At the PET-OMat-S (machine-learned potential) level, HfZrNbN3 [No. 156] shows a Hill-averaged shear modulus GH of 121.4 GPa, a VRH-averaged elastic modulus E of 314.3 GPa, a single-crystal elastic constant C11 of 401.8 GPa, a single-crystal elastic constant C12 of 156.9 GPa, a single-crystal elastic constant C13 of 203.0 GPa and a single-crystal elastic constant C33 of 364.3 GPa.
According to rigid-ion Morse (force field), tausonite (SrTiO3) (Pmmm prior to relaxation) has a Hill-averaged shear modulus GH of 96.32 GPa, a VRH-averaged elastic modulus E of 242.8 GPa, a single-crystal elastic constant C11 of 255.1 GPa, a single-crystal elastic constant C12 of 125.9 GPa, a single-crystal elastic constant C44 of 125.9 GPa and a total-energy difference E − E_Pm-3m of 0.00 meV atom⁻¹. When it is measured, the shear modulus is 116.78 GPa (perovskite, 298 K, Hill average of single-crystal elastic constants, ultrasonic pulse), the Young's modulus is 285 GPa, the C11 is 315 GPa (cubic perovskite, single crystal, 300 K, resonant ultrasound spectroscopy), the C12 is 102.5 GPa (cubic perovskite, single crystal, 295 K) and the C44 is 123.5 GPa (cubic perovskite, single crystal, 295 K).
According to SevenNet-l3i5 (machine-learned potential), Al3SbAs2O12 [No. 5] has a Hill-averaged shear modulus GH of 20.60 GPa, a VRH-averaged elastic modulus E of 49.56 GPa, a Poisson's ratio (Hill) of 0.203, a longitudinal sound velocity vl (polycrystalline) of 4.066 km s⁻¹, a vt (polycrystal) of 2.482 km s⁻¹ and a Debye temperature derived from elastic moduli of 330.7 K.
At the SevenNet-0 (machine-learned potential) level, AlNbO4 [No. 4] shows a Hill-averaged shear modulus GH of 40.49 GPa, a VRH-averaged elastic modulus E of 104.9 GPa, a Poisson's ratio (Hill) of 0.296, a longitudinal sound velocity vl (polycrystalline) of 5.726 km s⁻¹, a vt (polycrystal) of 3.085 km s⁻¹ and a Debye temperature derived from elastic moduli of 448.3 K.
According to RPBE, Cd2ZnSTe2 [No. 156] has a Hill-averaged shear modulus GH of 12.82 GPa, a VRH-averaged elastic modulus E of 34.43 GPa, a single-crystal elastic constant C11 of 52.43 GPa, a single-crystal elastic constant C12 of 28.29 GPa, a single-crystal elastic constant C13 of 24.69 GPa and a single-crystal elastic constant C33 of 68.70 GPa.
At the MACE-MPA-0 (machine-learned potential) level, RhCo [No. 187] shows a Hill-averaged shear modulus GH of 114.2 GPa, a VRH-averaged elastic modulus E of 294.8 GPa, a highest Γ-point phonon frequency of the simulation cell of 253.7 1/cm and a relative energy E_rel (reference: P63/mmc ordering) of -0.093 meV atom⁻¹.
At the DFT (PBE) level, cubic AlSb shows a Hill-averaged shear modulus GH of 28.76 GPa, a VRH-averaged elastic modulus E of 72.26 GPa, a single-crystal elastic constant C11 of 76.50 GPa, a single-crystal elastic constant C12 of 35.96 GPa and a single-crystal elastic constant C44 of 36.35 GPa. In the lab, AlSb (F-43m) shows a shear modulus of 31.9 GPa, a Young's modulus of 83 GPa (polycrystal, 298 K), a C11 of 89.39 GPa (sphalerite, 300 K, ultrasonic wave propagation), a C12 of 44.27 GPa (single crystal, 300 K) and a C44 of 41.6 GPa (300 K).
At the PET-OMAD-S (machine-learned potential) level, RbYAg8 [No. 12] shows a Hill-averaged shear modulus GH of 15.63 GPa and a VRH-averaged elastic modulus E of 43.01 GPa.
According to PET-OMat-S (machine-learned potential), InGa2N2Sb [No. 119] has a Hill-averaged shear modulus GH of 17.34 GPa, a VRH-averaged elastic modulus E of 48.59 GPa, a single-crystal elastic constant C11 of 102.1 GPa, a single-crystal elastic constant C12 of 79.05 GPa, a single-crystal elastic constant C13 of 70.35 GPa and a single-crystal elastic constant C33 of 94.86 GPa.
According to PET-OMAD-S (machine-learned potential), ScGa2AlN4 [No. 6] has a Hill-averaged shear modulus GH of 77.57 GPa and a VRH-averaged elastic modulus E of 202.2 GPa.
According to MACE-MPA-0+D3(BJ) (machine-learned potential), TiSiO4 [No. 82] has a Hill-averaged shear modulus GH of 10.64 GPa, a VRH-averaged elastic modulus E of 25.67 GPa, a single-crystal elastic constant C11 of 46.18 GPa, a single-crystal elastic constant C12 of -17.41 GPa, a single-crystal elastic constant C13 of 9.13 GPa and a single-crystal elastic constant C33 of 45.01 GPa.
According to SevenNet-0 (machine-learned potential), Hf6TiC7 [No. 166] has a Hill-averaged shear modulus GH of 147.7 GPa, a VRH-averaged elastic modulus E of 370.3 GPa, a single-crystal elastic constant C11 of 444.1 GPa, a single-crystal elastic constant C12 of 145.3 GPa, a single-crystal elastic constant C13 of 169.9 GPa and a single-crystal elastic constant C33 of 399.5 GPa.
According to PET-OMat-S+D3(BJ) (machine-learned potential), YAlN2 [No. 156] has a Hill-averaged shear modulus GH of 36.87 GPa, a VRH-averaged elastic modulus E of 101.3 GPa, a single-crystal elastic constant C11 of 194.3 GPa, a single-crystal elastic constant C12 of 86.05 GPa, a single-crystal elastic constant C13 of 107.5 GPa and a single-crystal elastic constant C33 of 213.4 GPa.
According to EAM (force field), Co2PtPd [No. 65] has a Hill-averaged shear modulus GH of 66.37 GPa, a VRH-averaged elastic modulus E of 181.1 GPa, a Poisson's ratio (Hill) of 0.365, a longitudinal sound velocity vl (polycrystalline) of 4.815 km s⁻¹, a vt (polycrystal) of 2.222 km s⁻¹ and a Debye temperature derived from elastic moduli of 317.3 K.
According to GFN1-xTB (tight binding), SiSn [No. 156] has a Hill-averaged shear modulus GH of 18.29 GPa, a VRH-averaged elastic modulus E of 50.10 GPa, a single-crystal elastic constant C11 of 88.70 GPa, a single-crystal elastic constant C12 of 59.22 GPa, a single-crystal elastic constant C13 of 43.90 GPa and a single-crystal elastic constant C33 of 103.7 GPa.
According to PET-MAD-S 1.6 (machine-learned potential), Ga4PAs2Sb [No. 156] has a Hill-averaged shear modulus GH of 39.52 GPa, a VRH-averaged elastic modulus E of 97.97 GPa, a single-crystal elastic constant C11 of 117.5 GPa, a single-crystal elastic constant C12 of 40.76 GPa, a single-crystal elastic constant C13 of 25.68 GPa and a single-crystal elastic constant C33 of 145.2 GPa.
According to PET-OMat-S (machine-learned potential), Sc2AlN3 [No. 15] has a Hill-averaged shear modulus GH of 149.1 GPa, a VRH-averaged elastic modulus E of 361.4 GPa, a highest Γ-point phonon frequency of the simulation cell of 677.3 1/cm and a relative energy E_rel (reference: Immm ordering) of 3.517 meV atom⁻¹.
At the SevenNet-l3i5 (machine-learned potential) level, TaNbC2 [Pmma] shows a Hill-averaged shear modulus GH of 148.0 GPa, a VRH-averaged elastic modulus E of 382.9 GPa, a Poisson's ratio (Hill) of 0.294, a longitudinal sound velocity vl (polycrystalline) of 6.819 km s⁻¹, a vt (polycrystal) of 3.685 km s⁻¹ and a Debye temperature derived from elastic moduli of 544.9 K.
At the DFT (PBE) level, Ga4P3Sb [No. 38] (lattice parameters set to In4P3Sb values) shows a Hill-averaged shear modulus GH of 26.96 GPa, a VRH-averaged elastic modulus E of 52.76 GPa, a Poisson's ratio (Hill) of -0.022, a longitudinal sound velocity vl (polycrystalline) of 3.855 km s⁻¹, a vt (polycrystal) of 2.754 km s⁻¹ and a Debye temperature derived from elastic moduli of 289.5 K.
At the DFT (PBE) level, In4Sb3P [No. 215] shows a Hill-averaged shear modulus GH of 20.72 GPa, a VRH-averaged elastic modulus E of 53.17 GPa, a single-crystal elastic constant C11 of 59.77 GPa, a single-crystal elastic constant C12 of 31.37 GPa, a single-crystal elastic constant C44 of 26.69 GPa and a Poisson's ratio (Hill) of 0.283.
At the MACE-MPA-0 (machine-learned potential) level, HfTiV2N4 [No. 10] shows a Hill-averaged shear modulus GH of 113.8 GPa, a VRH-averaged elastic modulus E of 295.4 GPa, a Poisson's ratio (Hill) of 0.298, a longitudinal sound velocity vl (polycrystalline) of 6.912 km s⁻¹, a vt (polycrystal) of 3.710 km s⁻¹ and a Debye temperature derived from elastic moduli of 579.4 K.
According to rigid-ion Morse (force field), SnGeO4 [I-4m2] has a Hill-averaged shear modulus GH of 84.24 GPa, a VRH-averaged elastic modulus E of 221.5 GPa, a single-crystal elastic constant C11 of 370.6 GPa, a single-crystal elastic constant C12 of 139.2 GPa, a single-crystal elastic constant C13 of 139.7 GPa and a single-crystal elastic constant C33 of 249.6 GPa.
At the MACE-MPA-0 (machine-learned potential) level, Fe2SnSi [No. 187] shows a Hill-averaged shear modulus GH of 66.99 GPa, a VRH-averaged elastic modulus E of 170.8 GPa, a single-crystal elastic constant C11 of 240.3 GPa, a single-crystal elastic constant C12 of 102.8 GPa, a single-crystal elastic constant C13 of 74.40 GPa and a single-crystal elastic constant C33 of 176.0 GPa.
According to PET-OMat-S (machine-learned potential), Nb2CrSi6 [No. 21] has a Hill-averaged shear modulus GH of 121.1 GPa, a VRH-averaged elastic modulus E of 295.8 GPa, a Poisson's ratio (Hill) of 0.222, a longitudinal sound velocity vl (polycrystalline) of 7.922 km s⁻¹, a vt (polycrystal) of 4.738 km s⁻¹ and a Debye temperature derived from elastic moduli of 649.2 K.